Calculated properties

1. scheelite-type EuWO₄: r2SCAN formation energy from the elements -2.86 eV/atom
2. SrO₂ (I4/mmm): r2SCAN E_coh 4.58 eV/atom
3. 3R-ZrCl2 (R3m): HSE06 volume 24.7 A^3/atom; vs measured: volume 21.33 Å³/atom (diffraction)
4. Ca₄LaO(BO₃)₃ (Cm): r2SCAN+rVV10 C33 162 GPa, C44 32.4 GPa, C66 50.3 GPa
5. ZrCl₃ (P6₃/mcm): HSE06 formation energy from the elements -1.96 eV/atom; vs measured: ZrCl3 (phase not stated): formation enthalpy -179 kcal/mol (single crystal, 298.15 K)
6. akimotoite (MgSiO3) (R-3): r2SCAN+rVV10 compression modulus 216 GPa; vs measured: bulk modulus 212 GPa (ilmenite structure, 298 K, adiabatic)
7. rocksalt SrS: RPBE (remark: of the electrons alone, at long wavelengths) optical index n 2.11, n_max − n_min 0.000; vs measured: refractive index 2.107 (B1, at 589 nm)
8. BaGa2Ge2O8 (P21/c), on the r2SCAN+D4 structure: r2SCAN (remark: of the electrons alone, at long wavelengths) optical index n 1.70, n_max − n_min 0.0226
9. scheelite-type CaMoO₄: r2SCAN calculated bandgap energy 3.80 eV; vs measured: band gap 4.76 eV (single crystal, optical absorption edge)
10. KBiSe2 (R-3m): B3LYP volume 32.0 A^3/atom; vs measured: volume 30.22 Å³/atom (298 K, diffraction)
11. inverse Heusler Fe2CoSi (F-43m): BEEF-vdW formation energy from the elements -0.34 eV/atom
12. LiZnP (F-43m), on the r2SCAN structure: mBJ calculated bandgap energy 1.96 eV; vs measured: band gap 2.04 eV (direct)
13. LuNi (Pnma): LDA volume 17.2 A^3/atom
14. monoclinic MgWO₄: LDA compression modulus 157 GPa; vs measured: bulk modulus 160 GPa (wolframite, powder, high-pressure x-ray diffraction)
15. fluorite ZrO₂: HSE06 cell length a 5.070 angstrom; vs measured: a = 5.07 Å (fluorite)
16. CdCl₂ (R-3m), geometry optimized at the r²SCAN+rVV10 level: LC-ωPBE calculated lowest direct bandgap 10.52 eV; vs measured: band gap 6.4 eV (single crystal, near-normal-incidence reflectance)
17. Tl₂SnS₃ (C2/m): HSE06+D3 cell length a 22.663 angstrom, b 3.816 angstrom, c 7.304 angstrom, unit-cell angle β 95.33 °
18. KCl: vdW-DF3-opt2 formation energy from the elements -2.15 eV/atom; vs measured: formation enthalpy -435.9 kJ/mol (sylvite, 298 K)
19. Yb₂Ni₁₂P₇ (P-6): HSEsol cell length a 8.908 angstrom, c 3.584 angstrom; vs measured: a = 9.051, c = 3.658 Å (diffraction)
20. rock-salt NbC (Fm-3m): revTPSS compressional wave velocity v_p 8.75 km s⁻¹, v_T 5.24 km s⁻¹, θ_D 767 K; vs measured: Debye temperature 761 K (calorimetric, per gram-atom of alloy, low-temperature heat capacity)
21. TbPO₄ (I4₁/amd): BLYP compression modulus 127 GPa
22. rocksalt PbTe: vdW-DF2 G_iso 20.2 GPa, polycrystalline Young's modulus E 50.2 GPa, Poisson coefficient ν in the isotropic approximation 0.243, C11 84.0 GPa, C12 6.9 GPa, C13 6.9 GPa; vs measured: shear modulus 21.1 GPa (rock salt, ultrasonic sound velocity), Young's modulus 56.9 GPa, Poisson's ratio 0.28 (rock salt, ultrasonic sound velocity), C11 108 GPa (303.2 K, measured by Houston et al.), C12 7.68 GPa (rock salt, single crystal)
23. spinel CdCr₂S₄ (Fd-3m), structure relaxed at the r²SCAN level: HSE06 calculated bandgap energy 1.98 eV; vs measured: optical gap 1.6 eV (spinel, 300 K, approximate)
24. Ca3Al2Si3O12 (Ia-3d): PBE0 (remark: of the electrons alone, at long wavelengths) optical index n 1.72, n_max − n_min 0.000; vs measured: refractive index 1.74 (grossular garnet, at 589 nm, natural mineral)
25. wurtzite-derived Zn₂PN₃, structure relaxed at the r²SCAN level: HSE06 with spin-orbit coupling calculated bandgap energy 4.17 eV; vs measured: band gap 3.8 eV (powder, 295 K, diffuse reflectance)
26. 2H-MoSe2 (P63/mmc), on the r2SCAN+rVV10 structure: HISS calculated bandgap energy 1.49 eV; vs measured: band gap 1.2 eV (single crystal, optical absorption)
27. MoF₅ (C2/m): r2SCAN volume 14.6 A^3/atom; vs measured: volume 14.65 Å³/atom (diffraction)
28. AuI (P42/ncm): HSEsol cell length a 4.372 angstrom, c 13.937 angstrom; vs measured: a = 4.35 Å (AuI type, tetragonal)
29. chalcocyanite (CuSO₄): r2SCAN+rVV10 volume 11.1 A^3/atom; vs measured: volume 11.36 Å³/atom (diffraction)
30. HoAu₂ (I4/mmm): LDA formation energy from the elements -0.93 eV/atom
31. SrHI₃O₉ (P2₁/c): vdW-DF-cx volume 14.4 A^3/atom
32. Mn₃Al₂Si₃O₁₂ garnet: SCAN formation energy from the elements -2.80 eV/atom; vs measured: formation enthalpy -5695 kJ/mol (polycrystal)